DFT results

[PET-MAD-S 1.6 (machine-learned potential)] CaCu2GeSe4 (I-42m): energy of formation = -0.7 eV per atom
[DFT-LDA] HfTiPdCu (P4mm): energy of formation = -0.4 eV per atom
[LAK] SnV (P213): energy of formation = 0.2 eV per atom
[r2SCANh] MnTe (manganese monotelluride) (Cmc21): volume = 32 Å³ per atom [observed: MnTe (P63/mmc): volume = 24.89 Å³/atom (diffraction)]
[DFT (PBEsol)] In4NAs3 (Pmm2) (remark: without LO-TO splitting): top optical phonon = 470 cm⁻¹
[DFT (PBEsol)] Mg2ZnS3 (P-3m1), on the lattice of Mg2ZnSe3: mean distance to the nearest neighbour = 2.682 Å, mean distance from the S site to its 6 nearest neighbours = 2.697 Å
[r2SCAN meta-GGA] GaFe2V (Fm-3m) (remark: doubtful: the gap is so narrow that the bands may be crossed or inverted): calculated band gap = 0.1 eV
[PET-OMAD-S (machine-learned potential)] Ga2NbMg (P4/mmm): bulk modulus = 98 GPa
[r2SCAN meta-GGA] LiGaGe-type lithium zinc antimonide: density = 5.321 g/cm³, mean distance to the nearest neighbour = 2.727 Å, lattice constant a = 4.417 Å, lattice constant c = 7.169 Å, mean distance from the Zn site to its 7 nearest neighbours = 2.746 Å [observed: density = 5.222 g/cm³ (GaGeLi type), a = 4.431, c = 7.157 Å (GaGeLi type, diffractometer)]
[DFT (PBEsol)] BaSr2O3 (P-3m1): lowest optical phonon at the zone centre (negative if imaginary) = 65.24 cm⁻¹, mean electronic relative permittivity = 4.050, mean lattice thermal conductivity at 300 K = 3.522 W/(m K), lattice thermal conductivity across the c axis at 300 K = 3.561 W/(m K), lattice thermal conductivity along the c axis at 300 K = 3.443 W/(m K), mean lattice thermal conductivity at 300 K with a single isotope of each element = 3.528 W/(m K)
[MACE-MPA-0 (machine-learned potential)] LaSc3S4 (Pm-3m), +1.5% biaxial strain in the (001) plane: volume = 21 Å³ per atom
[DFT (PBEsol)] PtV5 (Cmmm): density of states within about 0.2 eV of the Fermi level = 0.719 states/eV per atom, shear modulus (Hill average) = 94.91 GPa, Young's modulus (Hill average) = 250.0 GPa, Poisson's ratio (Hill average) = 0.317, longitudinal speed of sound in a polycrystal = 6.119 km/s, transverse speed of sound in a polycrystal = 3.166 km/s